Co₄Ti₃Al [Im3̄m, no. 229], in the unit cell of Co₄Ti₃Fe | r2SCAN (remark: without LO-TO splitting) | highest zone-center phonon frequency: 337 cm-1
monoclinic WO₃ [P2₁/c, no. 14] | PET-OMAD-S (machine-learned potential) (remark: doubtful: the cells may differ in a second way, such as a distortion that only some of them made, so their differences needn't come from the stated change; without LO-TO splitting) | highest zone-center phonon frequency: 1050 cm-1
Ca₃Al₂Te₆ [R3, no. 146], biaxially strained by -3% in the (0001) plane | PBEsol (remark: without LO-TO splitting) | highest zone-center phonon frequency: 336 cm-1
In₄AsSb₃ [Pmm2, no. 25], biaxially strained by +2% in the (001) plane | r2SCAN (remark: doubtful: differences from other cells or methods may come from unequal k-meshes, smearings or other settings; without LO-TO splitting) | highest zone-center phonon frequency: 197 cm-1
ZnO₂ [Pa3̄, no. 205], biaxially strained by +2% in the (001) plane | AM05 (remark: without LO-TO splitting) | highest zone-center phonon frequency: 861 cm-1
TiCuAg [I4mm, no. 107] | PBEsol (remark: without LO-TO splitting) | highest zone-center phonon frequency: 257 cm-1
ZnSe [R3m, no. 160] | r2SCAN (remark: without LO-TO splitting) | highest zone-center phonon frequency: 237 cm-1; vs experiment: ZnSe (zinc blende, F-43m): highest zone-centre phonon = 205 cm⁻¹ (powder, 300 K, Raman scattering)
BaMgAsBr [P4/nmm, no. 129], biaxially strained by +2% in the (110) plane | vdW-DF (remark: without LO-TO splitting) | highest zone-center phonon frequency: 264 cm-1
BaLa3Pd [Pm-3m] | PBEsol (remark: without LO-TO splitting) | highest zone-center phonon frequency: 142 cm-1
NbCoPdSi₂ [I4̄m2, no. 119] | PET-OMat-S (machine-learned potential) (remark: without LO-TO splitting) | highest zone-center phonon frequency: 531 cm-1
AlGeS₂ [R3̄m, no. 166] | PBEsol (remark: without LO-TO splitting) | highest zone-center phonon frequency: 430 cm-1
MgCu₄In [F4̄3m, no. 216] | WC (remark: without LO-TO splitting) | highest zone-center phonon frequency: 336 cm-1
W₂NiAl₃ [R3̄m, no. 166], ε = -4.5% along [0001], all other strain components zero | CHGNet 0.3.0 (machine-learned potential) (remark: without LO-TO splitting) | highest zone-center phonon frequency: 525 cm-1
HfSn2O6 [P-31m], +2.4% uniaxial strain along [0001] | rev-vdW-DF2 (remark: without LO-TO splitting) | highest zone-center phonon frequency: 700 cm-1
chalcopyrite CdGeAs₂, -3% uniaxial strain parallel to [110] | GAM (remark: without LO-TO splitting) | highest zone-center phonon frequency: 240 cm-1; vs experiment: unstrained CdGeAs2 (I-42d): highest zone-centre phonon = 273.7 cm⁻¹ (room-temperature micro-Raman)
LuScAs2O8 [I-4m2], +4.5% shear strain between [001] and [100] | PBEsol (remark: without LO-TO splitting) | highest zone-center phonon frequency: 892 cm-1